Simulation summary

Within PET-MAD-S 1.6 (machine-learned potential), rock-salt ScN (space group Fm-3m) (+4.5% uniaxial strain along [111], other dimensions held) (remark: without LO-TO splitting) is found to have an ω_max(Γ) of 318 cm⁻¹. In experiments on ScN (Fm-3m), the highest zone-centre phonon is 340.7 cm⁻¹ (film, spectroscopic ellipsometry).
Within DFT (LDA), tetragonal CaHfIr (space group P4/nmm, #129) is found to have an enthalpy of formation of -0.58 eV/atom.